Computed values

With PET-MAD-S 1.6 (machine-learned potential), we obtain for orthorhombic AlRu₃Sc₂ [Cmmm] a lowest optical phonon at the zone centre (negative if imaginary) of 107.0 cm⁻¹.
With DFT-PBEsol, we obtain for orthorhombic Ir₂VTaO₈ [Immm] (+1% (001) biaxial strain, out-of-plane dimension fixed) a magnetic moment of 0.08 μB per atom.
With MACE-MPA-0 (machine-learned potential), we obtain for rhombohedral BiOsBa₂O₆ [R3̄] (remark: not the ground state) a lowest optical phonon at the zone centre (negative if imaginary) of 47.14 cm⁻¹.
Calculations on zircon VScO₄ with DFT-r2SCAN yield a formation energy of -3.17 eV per atom.
Calculations on tetragonal Zn₄SeSPo₂ [I4̄] ([110] axis strained uniaxially by +1%) with DFT-HSE06 yield a volume of 26.4 Å³ per atom.
With DFT-r2SCAN, we obtain for trigonal SbNO [P3₂] a lowest optical phonon at the zone centre (negative if imaginary) of 111.2 cm⁻¹, a mean electronic relative permittivity of 4.614 and a long-wavelength refractive index (mean over directions) of 2.148.
In experiments on Se (P3121), the smallest direct gap is 1.95 eV (at an unstated temperature). Calculations on t-Se with HSE12 yield a theoretical smallest direct gap of 2.058 eV.
Calculations on tetragonal GaHg₂NaS₄ [I4̄2m] with DFT-HSE06 yield a volume of 24.6 Å³ per atom.
Calculations on tetragonal GaCoMn [I4mm] with HSE12s (remark: doubtful) yield a volume of 14.9 Å³ per atom.
Calculations on rhombohedral Cd₄Se₃Te [R3m] with DFT-PBEsol yield a volume of 29.6 Å³ per atom.
Calculations on orthorhombic Pd₂W [Immm] ((001)-plane biaxial strain: +3%) with r2SCAN+D3(BJ) yield a volume of 15.2 Å³ per atom.
Calculations on tetragonal Nb₄Ta₃ [I4/mmm] (+1.5% (110) biaxial strain, out-of-plane dimension fixed) with DFT-PBEsol (remark: without LO-TO splitting) yield a highest zone-center phonon of 195 cm⁻¹.
With PET-OMat-S (machine-learned potential), we obtain for orthorhombic CoLuC₂ [Amm2] a lowest optical phonon at the zone centre (negative if imaginary) of 170.3 cm⁻¹.
Calculations on Pt5Al [P-62m] with r2SCAN+D3(BJ) yield a formation energy of -0.40 eV per atom.
With DFT (LDA), we obtain for 1T-PdS₂ a density of states within about 0.4 eV of the Fermi level of 0.343 states/eV per atom.
Calculations on trigonal CdLiCsF₆ [P312] with DFT (LDA) (remark: without LO-TO splitting) yield a highest zone-center phonon of 448 cm⁻¹.
With DFT-HSE06, we obtain for orthorhombic Al₃AgTi₂ [Cmmm] ((010)-plane biaxial strain: -0.75%) a volume of 15.9 Å³ per atom.
In the lab, ZnGeP2 (I-42d) shows a formation enthalpy of -96.7 kJ/mol. Calculations on chalcopyrite ZnGeP2 [I-42d] with GAM yield a formation energy of -0.12 eV per atom.
Calculations on HfTiSe4 [P2/m] (+2% biaxial strain in the (100) plane) with r2SCAN+D3(BJ) (remark: doubtful) yield a lowest optical phonon at the zone centre (negative if imaginary) of -41.46 cm⁻¹.
Calculations on monoclinic Al₂InSc₂N₅ [C2/m] with optB88-vdW yield a hole mass (harmonic mean over directions) of 0.603 m_e.
With PBE0, we obtain for monoclinic Ge₅SSeTe₃ [Cm] a volume of 25.7 Å³ per atom.
Calculations on ZnIn3BiTe4 [P1] with DFT-r2SCAN yield a formation energy of -0.40 eV per atom.
With PBEsol on HSE06 bands+SOC, we obtain for trigonal Zn₂MgN₂ [P3̄m1] ((0001)-plane biaxial strain: -1%) an electron mobility at 300 K (mean over directions) of 751.0 cm²/(V s), an electron mobility at 300 K (in the strained plane, on average) of 711.0 cm²/(V s) and an electron mobility at 300 K (normal to the strained plane) of 831.1 cm²/(V s).
With DFT-r2SCAN, we obtain for ThCr2Si2-type SrCo2Si2 [I4/mmm] (remark: without LO-TO splitting) a highest zone-center phonon of 401 cm⁻¹.